Task: estimate the MVS result for Cu2AlFeS4 (I-4).
Answer: density of states within about 0.4 eV of the Fermi level 0.249 states/eV per atom, spin polarisation near the Fermi level -26.95 % and largest spin moment on one atom 3.681 μB

Q: What does mTASK give for K6OS2 (P-3m1)?
A: The mean electron effective mass is 0.62 m_e.

Q: What does GGA-PBEsol give for Ca2LaScCu2Se6 (Pm) (superlattice with 1/1 periodicity)?
A: The volume is 23 Å³/atom.

Q: What does MACE-MPA-0 (machine-learned potential) give for CeAuSi (P63mc)?
A: The formation energy is -0.7 eV/atom.

Q: What does r²SCAN give for Mn2Co4SiGe (P4/mmm) (superlattice with 1/1 periodicity)?
A: The volume is 11 Å³/atom.

Q: What does HSE give for ScGaN2 (Pmc21)?
A: The median energy of the optical transitions is 7.252 eV.

Q: What does PET-OMat-S (machine-learned potential) give for Au6CuPdIn2 (P3m1) (superlattice with 2/2 periodicity)?
A: The volume is 20 Å³/atom.

Q: What does r2SCAN-L give for Sr2InSi (Amm2)?
A: The reflectance at 589 nm is 44.77 %, the refractive index at 589 nm is 3.120, the extinction coefficient at 589 nm is 2.370, the refractive index at 193 nm is 1.054 and the extinction coefficient at 193 nm is 1.651.

Q: What does GGA-PBEsol give for FeCoRuGe (P3m1) (superlattice with 3/3 periodicity)?
A: The volume is 12 Å³/atom.

Task: estimate the r²SCAN result for Hf2AuAl (I4/mmm).
Answer: volume 19 Å³/atom

Q: What does r²SCAN give for NaCuClI (P3m1)?
A: The calculated band gap is 2.0 eV.

Task: estimate the SOGGA11 result for WPt2Co (Cmcm).
Answer: density of states within about 0.4 eV of the Fermi level 0.910 states/eV per atom, spin polarisation near the Fermi level -12.07 % and largest spin moment on one atom 0.349 μB

Task: estimate the rVV10 result for a 2D sheet of NiTe (bilayer, 180° twist, Te on top of Ni) (remark: doubtful).
Answer: work function 4.7 eV

Q: What does MS1 give for a 2D sheet of SiS2 (remark: doubtful: it includes the strain energy of another functional's geometry)?
A: The formation energy is -0.6 eV/atom.

Q: What does GGA-PBEsol give for Co2Ni (Pnma)?
A: The calculated band gap is 0.0 eV.

Task: estimate the r²SCAN result for CrAu5 (Cmmm).
Answer: formation energy -0.1 eV/atom

Task: estimate the HSE result for Pd2Pt2NiCu3 (P4mm) (superlattice with 1/1 periodicity).
Answer: density of states within about 0.4 eV of the Fermi level 0.365 states/eV per atom, spin polarisation near the Fermi level -15.61 % and largest spin moment on one atom 1.339 μB

Q: What does GGA-PBEsol give for Cu6TiIn (Pmm2) (superlattice with 1/1 periodicity)?
A: The density of states within about 0.4 eV of the Fermi level is 0.509 states/eV per atom.

Q: What does PET-OMat-S (machine-learned potential) give for Ti2Fe2Ir2AlGa (P-4m2) (1 + 1 superlattice)?
A: The volume is 13 Å³/atom.

Q: What does r²SCAN give for Ta3Fe2 (I4/mmm)?
A: The density of states within about 0.4 eV of the Fermi level is 0.805 states/eV per atom, the spin polarisation near the Fermi level is -19.74 % and the largest spin moment on one atom is 2.377 μB.

Q: What does rSCAN give for C15 ScAl2 (Fd-3m)?
A: The calculated band gap is 0.0 eV.
In experiments on ScAl2 (Fd-3m), the band gap is 0 eV (C15 (Cu2Mg type), a metal, no gap).

Task: estimate the MACE-MPA-0 (machine-learned potential) result for Y2Pt2NiPdIn2 (P3m1) (2 + 2 superlattice).
Answer: volume 20 Å³/atom

Task: estimate the HSE result for PbCdSTe (R3m).
Answer: calculated band gap 1.1 eV

Q: What does HSE give for CoNiGa2 (P4/mmm) (3 + 3 superlattice)?
A: The calculated band gap is 0.0 eV.

Task: estimate the HSE result for BaSrAu3Al4As (P-4m2) (superlattice with 2/2 periodicity).
Answer: volume 22 Å³/atom

Q: What does GGA-PBEsol give for La2FeRuGe2 (P21/m) (2 + 2 superlattice)?
A: The volume is 21 Å³/atom.

Q: What does r²SCAN give for TiAlRu (Pmmm) (superlattice with 1/1 periodicity)?
A: The volume is 14 Å³/atom.

Q: What does HSE give for CsSbS2 (R3m)?
A: The volume is 29 Å³/atom.
In experiments on CsSbS2 (P21/c), the volume is 32.64 Å³/atom (diffraction).

Q: What does GGA-PBEsol give for TiIr5 (Cmmm)?
A: The volume is 14 Å³/atom.

Q: What does GGA-PBEsol give for GdH3 (P63/mmc)?
A: The volume is 10 Å³/atom.
When GdH3 (P-3c1) is measured, the volume is 10.13 Å³/atom (diffraction).

Q: What does GGA-PBEsol give for MnIrPt2 (P4/mmm) (remark: not the ground state)?
A: The net magnetic moment is 0.9 μB/atom.

Q: What does LDA give for A15 Mo3Ge (remark: doubtful: it includes the strain energy of another functional's geometry)?
A: The formation energy is -0.1 eV/atom.
In experiments on it, the formation enthalpy is -0.0544 eV/atom.